{"compound": "BaMg2AgSi", "space_group": "I4mm", "method": "SevenNet-0 (machine-learned potential)", "formation energy [eV/atom]": -0.30}
{"compound": "Cd2Sn2SiO8", "space_group": "C2/m", "system": "at 2.5 GPa", "method": "DFT-r2SCAN", "lattice constant a [Å]": 12.62, "lattice constant b [Å]": 3.100, "lattice constant c [Å]": 10.02, "density [g/cm³]": 6.279, "mean distance to the nearest neighbour [Å]": 1.942, "shortest distance from Sn to its first shell of neighbours [Å]": 1.963}
{"compound": "PtMn4TaC2", "space_group": "Immm", "method": "DFT-PBEsol", "density [g/cm³]": 12.31, "mean distance to the nearest neighbour [Å]": 2.115, "lattice constant a [Å]": 2.719, "lattice constant b [Å]": 5.313, "lattice constant c [Å]": 11.58, "mean distance from the Ta site to its 2 nearest neighbours [Å]": 2.357}
{"compound": "LiCoCl3", "space_group": "Cmc21", "system": "spins ferromagnetic", "method": "r2SCAN+rVV10", "largest spin moment on one atom [μB]": 2.577}
{"compound": "CaCu2Al", "space_group": "R-3m", "method": "vdW-DF3-opt2", "density of states within about 0.2 eV of the Fermi level [states/eV per atom]": 0.450, "mean Fermi velocity [10⁵ m/s]": 7.289}
{"compound": "α-oxygen", "system": "+2% [010] uniaxial strain, lateral dimensions fixed", "method": "HSE06+D3", "remark": "doubtful: two programs disagree under rVV10", "calculated band gap [eV]": 4.45}
{"compound": "Al4ZnAs4Se", "space_group": "R3m", "method": "DFT-HSE06", "calculated smallest direct gap [eV]": 2.460, "shear modulus (Hill average) [GPa]": 41.03, "Young's modulus (Hill average) [GPa]": 103.5, "elastic constant C11 [GPa]": 135.2, "elastic constant C12 [GPa]": 45.21, "elastic constant C13 [GPa]": 36.96}
{"compound": "AlZr3N", "space_group": "Cmcm", "system": "+1% uniaxial deformation along [010]", "method": "DFT (LDA)", "volume [Å³/atom]": 16.8}
{"compound": "ULa6O12", "space_group": "R-3", "method": "DFT-PBEsol", "volume [Å³/atom]": 16.2, "experimental value": "volume = 16.62 Å³/atom (diffraction)"}
{"compound": "Ti6GeSb", "space_group": "Pm-3", "method": "DFT-PBEsol", "density of states within about 0.2 eV of the Fermi level [states/eV per atom]": 1.537, "shear modulus (Hill average) [GPa]": 47.03, "Young's modulus (Hill average) [GPa]": 126.0, "elastic constant C11 [GPa]": 232.5, "elastic constant C12 [GPa]": 80.58, "elastic constant C44 [GPa]": 33.77}
{"compound": "Ge5Se7", "space_group": "C2/m", "method": "SevenNet-0 (machine-learned potential)", "volume [Å³/atom]": 25.7}
{"compound": "carbon diselenide", "space_group": "P4_2/mnm", "method": "r2SCAN+rVV10", "energy relative to the Pnma structure [meV/atom]": 20.75}
{"compound": "C18H12N6NiS4", "space_group": "P-1", "system": "at 2 GPa", "method": "DFT (LDA)", "volume [Å³/atom]": 10.5, "experimental value": "C18H12N6NiS4 (P-1) at ambient pressure: volume = 12.44 Å³/atom (100 K, diffraction)"}
{"compound": "Zr4Sn4CN", "space_group": "C2/m", "method": "HSE12s", "density of states within about 0.2 eV of the Fermi level [states/eV per atom]": 0.644}
{"compound": "YSr2O3", "space_group": "P-3m1", "system": "P3m1 site ordering, fraction of unlike pairs = 33%", "method": "DFT-r2SCAN", "density of states within about 0.4 eV of the Fermi level [states/eV per atom]": 0.225, "energy relative to the P-3m1 order with 33% unlike pairs [meV/atom]": 0.000}
{"compound": "Fe3PbTe2", "space_group": "P63/mmc", "system": "on the lattice of Fe3GeTe2", "method": "rVV10", "calculated band gap [eV]": 0.00}
{"compound": "MnNaCs2H6", "space_group": "P-3m1", "method": "AM05+SOC", "net magnetic moment [μB/atom]": 0.20}
{"compound": "Sn2Cu3Co3", "space_group": "Pmmm", "system": "+1% uniaxial deformation along [010]", "method": "MACE-MPA-0 (machine-learned potential)", "volume [Å³/atom]": 13.5}
{"compound": "Mg2SiS4", "space_group": "P-3m1", "method": "SCAN", "calculated smallest direct gap [eV]": 2.811}
{"compound": "zirconium orthosilicate", "space_group": "Cmmm", "method": "rigid-ion Morse (force field)", "volume [Å³/atom]": 10.5, "experimental value": "ZrSiO4 (I41/amd): volume = 10.95 Å³/atom (diffraction)"}
{"compound": "C6Cl4S4", "space_group": "P2_1/c", "method": "PBEsol+D3(BJ)", "hole mass (harmonic mean over directions) [m_e]": 2.828}
{"compound": "CuAg4", "space_group": "Immm", "method": "HSE12", "volume [Å³/atom]": 16.7}
{"compound": "C6H12Cl2HgN4S3", "space_group": "P-1", "method": "BEEF-vdW", "remark": "doubtful: it includes the strain energy of another functional's geometry", "formation energy [eV/atom]": -0.15}
{"compound": "NiCo3Rh8Mo4", "space_group": "Cm", "system": "+2% isotropic strain within the (010) plane", "method": "vdW-DF-C09", "remark": "doubtful: the run may have ended in a false, metastable or unconverged electronic or spin state", "spin polarisation near the Fermi level [%]": -1.63, "largest spin moment on one atom [μB]": 0.259}
{"compound": "InAg", "space_group": "P6/mmm", "method": "DFT-PBEsol", "reflectance at 589 nm [%]": 78.40, "refractive index at 589 nm": 1.664, "extinction coefficient at 589 nm": 4.870, "refractive index at 193 nm": 0.793, "extinction coefficient at 193 nm": 1.418}
{"compound": "W7Ta", "space_group": "I4/mmm", "method": "DFT-PBEsol", "volume [Å³/atom]": 15.9}
{"compound": "PS2", "space_group": "C2/m", "method": "HSE06+D3", "density [g/cm³]": 2.461, "mean distance to the nearest neighbour [Å]": 2.069, "lattice constant a [Å]": 12.20, "lattice constant b [Å]": 3.516, "lattice constant c [Å]": 6.623, "β of the conventional cell [°]": 115.4}
{"compound": "CoPd2Zn", "space_group": "P4mm", "method": "DFT-PBEsol", "volume [Å³/atom]": 13.2}
{"compound": "SnPd5", "space_group": "C2/m", "system": "keeping the Au5Sn lattice", "method": "DFT (LDA)", "density of states within about 0.2 eV of the Fermi level [states/eV per atom]": 0.781}
{"compound": "Co5Cr", "space_group": "Cmmm", "method": "MACE-MPA-0 (machine-learned potential)", "formation energy [eV/atom]": 0.05}
{"compound": "MgAl2P2", "space_group": "P63/mmc", "method": "r2SCAN+rVV10", "calculated band gap [eV]": 0.00}
{"compound": "BiAgSr2", "space_group": "Fm-3m", "method": "DFT-r2SCAN", "remark": "doubtful: the gap is so narrow that the bands may be crossed or inverted", "calculated band gap [eV]": 0.12}